Simulation summary

Compound	Space group	Functional	Result	experimental value
RbCeZnTe₃	No. 63	HSE	computed E_g^dir 2.31 eV	-
C₁₂H₁₃N₅O₂S	No. 2	HSE	computed E_g^dir 3.93 eV; computed band gap with SOC 3.93 eV	-
RbAgCdTe2	I-4m2	HSE	computed E_g^dir 1.80 eV; computed band gap with SOC 1.49 eV; computed minimum direct band gap with spin-orbit coupling 1.55 eV	-
BaAgTaS₄	No. 11	HSE	computed E_g^dir 3.14 eV; computed band gap with SOC 2.93 eV; computed minimum direct band gap with spin-orbit coupling 3.12 eV	-
KSH	P21/m	HSE	computed E_g^dir 4.44 eV; computed band gap with SOC 4.42 eV	-
Rb₅PdAuO₂	No. 123	HSE	computed E_g^dir 0.75 eV; computed band gap with SOC 0.56 eV; computed minimum direct band gap with spin-orbit coupling 0.66 eV	-
zircon-type LuVO4	I41/amd	HSE	computed E_g^dir 4.48 eV; computed band gap with SOC 4.48 eV	band gap 3.79 eV (normal-incidence reflectance maximum)
TlCoFe₂Br₈	No. 1	HSE	computed E_g^dir 1.61 eV; computed band gap with SOC 1.58 eV	-
CaZnVF₆	No. 163	HSE	computed E_g^dir 3.10 eV	-
Cu₂MgO₄	No. 141	HSE	computed E_g^dir 2.73 eV; computed band gap with SOC 2.47 eV	-
CsTlAg₂Br₆	No. 146	r2SCAN+rVV10	computed E_g^dir 0.42 eV; computed band gap with SOC 0.35 eV	-
Cu₃OsCl₈	No. 21	HSE	computed E_g^dir 0.40 eV	-